Calculated properties

Q: What does DFT (PBEsol) give for BaHgSe2 in Pmc21?
A: The mean atomic volume is 30 Å³/atom.
Experiment gives it a volume of 30.76 Å³/atom (153 K, diffraction).